We ran r2SCAN+rVV10 on trigonal TlPa<sub>3</sub>O<sub>8</sub> [P-3m1] and found that its cell volume per atom is 15.0 A^3/atom.

We ran r2SCAN meta-GGA on hexagonal La<sub>3</sub>VO<sub>7</sub> [P6<sub>3</sub>] and found that its cell volume per atom is 15.0 A^3/atom.

When HfTi3N4 [Pm-3m] is calculated with r2SCAN meta-GGA, the cell volume per atom is 10.1 A^3/atom.

We ran r2SCAN meta-GGA on Na3LiO2 [P-1] and found that its cell volume per atom is 13.2 A^3/atom.

When tetragonal Ba<sub>2</sub>Sr<sub>2</sub>GeTe<sub>2</sub> [I-4] is calculated with r2SCAN+rVV10, the cell volume per atom is 36.6 A^3/atom.

We ran r2SCAN meta-GGA on monoclinic Cs<sub>2</sub>Cu<sub>3</sub>Se<sub>4</sub> [C2/m] and found that its cell volume per atom is 26.7 A^3/atom.

We ran r2SCAN meta-GGA on Ni2Cu5Sn4Sb4 [P-3m1] and found that its cell volume per atom is 19.1 A^3/atom.

We ran optB86b-vdW on tetragonal Cu<sub>3</sub>Au<sub>2</sub> [I4/mmm] and found that its cell volume per atom is 14.1 A^3/atom.

When Sr3As2S6 [C2/c] is calculated with optB86b-vdW, the cell volume per atom is 25.6 A^3/atom.

We ran r2SCAN0 on monoclinic Cs<sub>15</sub>Ca<sub>16</sub>CrI<sub>16</sub>Br<sub>32</sub> [Cm] and found that its cell volume per atom is 39.5 A^3/atom.

When orthorhombic W<sub>16</sub>Mo<sub>15</sub>Ga [Immm] is calculated with r2SCAN meta-GGA, the cell volume per atom is 15.7 A^3/atom.

When monoclinic BiMo<sub>2</sub>O<sub>6</sub> [C2/c] is calculated with r2SCAN meta-GGA, the cell volume per atom is 12.7 A^3/atom.

When orthorhombic Ni<sub>2</sub>Th<sub>7</sub>O<sub>12</sub> [Cmmm] is calculated with r2SCAN meta-GGA, the cell volume per atom is 15.3 A^3/atom.

When tetragonal ThCu<sub>4</sub>Al<sub>8</sub> [I4/mmm] is calculated with r2SCAN meta-GGA, the cell volume per atom is 15.4 A^3/atom.

When trigonal MgF<sub>2</sub> [P-3m1] is calculated with HSE06 hybrid DFT, the cell volume per atom is 14.1 A^3/atom. As measured, MgF2 (P42/mnm) has a volume of 10.73 Å³/atom (diffraction).

When rhombohedral Pb<sub>2</sub>Ta<sub>2</sub>O<sub>7</sub> [R-3m] is calculated with r2SCAN meta-GGA, the cell volume per atom is 13.6 A^3/atom.